stannite Cu₂CdSiTe₄, Sn on the Te site, 1/16 substitution by DFT (r2SCAN) → unit cell dimension a 6.130 Å, unit-cell parameter c 11.93 Å, average distance from the dopant site to its 4 nearest neighbors 2.638 Å, relative change in volume per atom 0.057 %
InAsS4 (space group I-4) by DFT (r2SCAN) → unit cell dimension a 5.826 Å, unit-cell parameter c 9.308 Å
SrAlGeH (space group P3m1) by DFT (r2SCAN) → unit cell dimension a 4.240 Å, unit-cell parameter c 4.984 Å; vs experimental value: a = 4.244 Å (powder diffraction)
SrMgNiGa (space group R3m), Ba on the Sr site, 1/8 substitution by DFT (r2SCAN) → unit cell dimension a 4.282 Å, unit-cell parameter c 17.81 Å, average distance from the dopant site to its 11 nearest neighbors 3.509 Å, relative change in volume per atom 1.261 %
Sn₃GeS₄Se₄, As on the S site (site 3 of 4) in a sheet, 1/12 substitution by DFT (r2SCAN) → unit cell dimension a 3.677 Å, lattice parameter b 12.85 Å, thickness d from the bottommost to the topmost atom 3.351 Å, average distance from the dopant site to its 3 nearest neighbors 2.687 Å, relative change in area per atom -0.083 %
Pb₇Se₄Te₃ (space group Cm), I on the Se site (site 2 of 4), 1/12 substitution by DFT-PBEsol → unit cell dimension a 7.710 Å, lattice parameter b 4.428 Å, unit-cell parameter c 25.49 Å, average distance from the dopant site to its 6 nearest neighbors 3.324 Å, relative change in volume per atom 1.448 %
GaAlPSb (space group Pm), Sn on the Al site (site 1 of 3), 1/12 substitution by DFT (r2SCAN) → unit cell dimension a 7.139 Å, lattice parameter b 4.131 Å, unit-cell parameter c 10.08 Å, average distance from the dopant site to its 4 nearest neighbors 2.652 Å, relative change in volume per atom 1.078 %
Pb₇S₆Te (space group R-3m), Se on the Te site, 1/4 substitution by DFT (r2SCAN) → unit cell dimension a 4.272 Å, unit-cell parameter c 73.21 Å, average distance from the dopant site to its 6 nearest neighbors 3.111 Å, relative change in volume per atom -0.590 %